Within r2SCAN+rVV10, Cu1 Pb1 Sc1 (P-62m) is found to have a density of states within about 0.2 eV of the Fermi level of 0.178 states/eV per atom.

Within LDA, Ir1 Sc3 Zn2 (P4/mmm) is found to have a volume of 17 Å³/atom.

Within AM05, CsHgTlCl6 (P312) (+3% uniaxial strain along [11-20], other dimensions held) is found to have a computed band gap of 2.1 eV.

Within GGA-PBEsol, Ag5 Sb1 Te4 (C2/m) is found to have a formation energy of 0.0 eV/atom.

C5H14ClN3 (P2_1/c) (at 6 gigapascals) was studied in optB88-vdW, where its volume equals 7 Å³/atom. In the lab, C5H14ClN3 (P21/c) at ambient pressure shows a volume of 8.96 Å³/atom (143 K, diffraction).

C14H10N4Se4 (P-1) was studied in r²SCAN, where its computed band gap equals 0.0 eV.

Co1 Cu1 S2 (P6_3/mmc) was studied in r²SCAN, where its density equals 4.829 g/cm³, its mean distance to the nearest neighbour equals 2.169 Å, its lattice constant a equals 3.354 Å, its lattice constant c equals 13.17 Å and its mean distance from the Cu site to its 2 nearest neighbours equals 2.141 Å.

Pt3Cu3Ga2 (Pmmm) (on the lattice of Ag3Cu3Ga2) was studied in PET-OMat-S (machine-learned potential), where its shear modulus (Hill average) equals 29.97 GPa, its Young's modulus (Hill average) equals 82.61 GPa, its Poisson's ratio (Hill average) equals 0.378, its longitudinal speed of sound in a polycrystal equals 3.488 km/s, its transverse speed of sound in a polycrystal equals 1.543 km/s and its elastic Debye temperature equals 209.8 K.